As measured, MgSnN2 (alloy, Fm-3m) at ambient pressure has a band gap of 2.3 eV. MgSnN2 in P3m1 (at 8 GPa) was studied in HSE06 hybrid DFT, where its calculated E$_g$ (direct) equals 0.991 eV.